Calculated properties

When cubic perovskite NiKF3 is calculated with DFT-PBE (remark: not the ground state), the largest on-site spin moment is 1.682 Bohr magnetons. Experimentally, it has an ordered moment of 2.2 μB (cubic, for Ni, 4.2 K).
When CrFeCoCu (F-43m) is calculated with DFT (LDA) (remark: doubtful: the cells may be in different spin or electronic states, so their differences needn't come from the stated change), the largest on-site spin moment is 2.187 Bohr magnetons.
When rhombohedral lithium chromium iron oxide Li5CrFe4O10 (R-3m, no. 166) is calculated with DFT-r2SCAN, the largest on-site spin moment is 4.120 Bohr magnetons.
When a sheet of Ta3CrSe8 is calculated with DFT (LDA) (remark: doubtful), the largest on-site spin moment is 1.584 Bohr magnetons.
When rhombohedral bismuth nickel oxide BiNiO3 (R3c, no. 161) (+4.5% (11-20) biaxial strain, out-of-plane dimension fixed) is calculated with DFT-PBE, the largest on-site spin moment is 0.677 Bohr magnetons, the ΔE vs. the undeformed cell is 32.42 meV/atom and the mean in-plane stress σ∥ (positive = tensile) is 9.084 GPa. In the lab, unstrained BiNiO3 (P-1) shows an ordered moment of 1.76 μB (for Ni, 5 K, neutron powder diffraction).
We ran DFT-HSE06 on VSnS4 (C2/m) and found that its largest on-site spin moment is 1.187 Bohr magnetons.
When MnHg2S3 (I-4m2) (+1.5% biaxial strain in the (100) plane) is calculated with DFT-PBEsol, the largest on-site spin moment is 3.818 Bohr magnetons, the ΔE vs. the undeformed cell is 2.664 meV/atom and the mean in-plane stress σ∥ (positive = tensile) is 1.236 GPa.
We ran r²SCAN+rVV10 on hexagonal molybdenum vanadium selenide MoVSe4 (P-6m2, no. 187) and found that its largest on-site spin moment is 1.119 Bohr magnetons.
When LiNbO3-type PbNiO3 is calculated with PBE+U, the largest on-site spin moment is 1.760 Bohr magnetons.
When ilmenite-type MnSnO3 (R-3) is calculated with PBE+U (remark: not the ground state), the largest on-site spin moment is 4.515 Bohr magnetons.
We ran PBE0 on CdFe2O4 (I41/amd) and found that its largest on-site spin moment is 4.208 Bohr magnetons.
When monoclinic lead nickel thallium fluoride PbNi2TlF9 (C2/c, no. 15) is calculated with DFT-r2SCAN, the largest on-site spin moment is 1.760 Bohr magnetons.